* PbRuP2 (R3m), at 8 GPa: GGA-PBEsol DOS near EF (about ±0.2 eV) 0.564 states/eV per atom, Fermi-surface average of vF 4.646 10⁵ m/s
* YSc₂In₂N₅ (#44), -1% biaxial strain in the (001) plane: LDA (remark: doubtful) mean clamped-ion dielectric constant 9.963, static refractive index n(0) averaged over directions 3.156
* Ag₂Se (#139), +0.5% biaxial strain in the (001) plane: GGA-PBE minimum optical phonon frequency ω_min at the Γ point (imaginary modes negative) 30.57 1/cm
* SrAl₂ZrO₆ (#155), at 6 GPa: GGA-PBE a-axis lattice constant 5.250 Å, length of lattice vector c 12.72 Å, density 5.394 g/cc, mean nearest-neighbour distance 1.952 Å, shortest Zr nearest-neighbour distance 2.069 Å, longest Zr bond length in the first coordination shell 2.069 Å
* ScAsSe₂Te, free-standing 2D crystal: GGA-PBEsol calculated band-gap energy 0.28 eV
* CsKNb₂O₆ (#123): r²SCAN (remark: doubtful) orientationally averaged effective hole mass (harmonic average) 1.013 m0
* Co₂Ni₂GeSi₃ (#6), -1% uniaxial strain along [001]: GFN1-xTB (tight binding) volume 12.9 Å³/atom
* HfGe₂VO₈ (#21): MACE-MPA-0 (machine-learned potential) volume 12.0 Å³/atom
* orthorhombic tridymite (SiO2) (C2221), -2.4% uniaxial strain along [100]: Tersoff (force field) ΔE vs. the undeformed cell 1.991 meV atom⁻¹, uniaxial stress σ (positive in tension) -1.669 GPa
* willemite-II Si3N4 (I-43d): GGA-PBE (remark: doubtful) orientationally averaged effective hole mass (harmonic average) 1.351 m0
* trigonal Te (#152), +3% biaxial strain in the (0001) plane: PBE+D3(BJ) a-axis lattice constant 4.425 Å, length of lattice vector c 5.817 Å, density 6.443 g/cc, mean nearest-neighbour distance 2.923 Å, shortest Te nearest-neighbour distance 2.923 Å, longest Te bond length in the first coordination shell 2.923 Å; vs measured: unstrained Te (hexagonal, P3121): a = 4.457, c = 5.927 Å; unstrained Te (hexagonal-rhombohedral, metallic, P3121): density = 6.24 g/cm³
* BiSbS₃, free-standing 2D crystal, +1.5% uniaxial strain in its plane, at right angles to a shortest lattice vector: r²SCAN (remark: doubtful) valence band maximum below the vacuum level 6.23 eV
* AlBPSb (R3m): GGA-PBE enthalpy of formation -0.10 eV atom⁻¹
* Si₇C₆Ge (#160), at 4 GPa: GFN1-xTB (tight binding) volume 12.6 Å³/atom
* Sr₂RuSnO₆ (#123): GGA-PBE (remark: doubtful) DOS near EF (about ±0.2 eV) 0.366 states/eV per atom, spin polarisation in the vicinity of the Fermi level -2.04 %, maximum atom-resolved spin moment 1.049 μB
* GaAlAs₂ (#115), on the lattice of GaAlP2: GGA-PBE minimum optical phonon frequency ω_min at the Γ point (imaginary modes negative) 61.93 1/cm, mean clamped-ion dielectric constant 10.43
* Ga₆Se₅S (#8): MACE-MPA-0+D3(BJ) (machine-learned potential) (remark: without LO-TO splitting) highest-frequency Γ mode without LO–TO splitting 308 1/cm
* PbSiCSn (Pmm2), +1% uniaxial strain along [010]: rev-vdW-DF2 longest Si bond length in the first coordination shell 1.836 Å, average transverse strain -0.156 %
* RuWO₅ (#123): GGA-PBEsol DOS near EF (about ±0.4 eV) 0.490 states/eV per atom, spin polarisation in the vicinity of the Fermi level 18.52 %, maximum atom-resolved spin moment 0.555 μB, E − E(I4mm ordering) -5.039 meV atom⁻¹
* Tb₆Ni₂Sn (#71): GGA-PBE a-axis lattice constant 9.290 Å, unit-cell parameter b 9.781 Å, length of lattice vector c 10.20 Å
* TiO₂ (#14), on the lattice of HfO2: GGA-PBEsol (remark: doubtful: a control may not isolate what it is meant to, or may not be quite as described; without LO-TO splitting) highest-frequency Γ mode without LO–TO splitting 769 1/cm; vs measured: unstrained TiO2 (rutile, P42/mnm): highest zone-centre phonon = 826 cm⁻¹ (single crystal, B2g mode)
* TiCu (#187), at 10 GPa: RPBE volume 13.9 Å³/atom; vs measured: TiCu (P4/mmm) at ambient pressure: volume = 14.08 Å³/atom (diffraction)
* HfSnSSe3, sheet, on the lattice of HfTiSSe3: LDA DOS near EF (about ±0.2 eV) 0.204 states/eV per atom
* InGaAl₂N₄ (#6), -1% biaxial strain in the (001) plane: PET-OMat-S (machine-learned potential) ΔE vs. the undeformed cell 2.516 meV atom⁻¹, direction-averaged in-plane stress σip (positive for tension) -3.348 GPa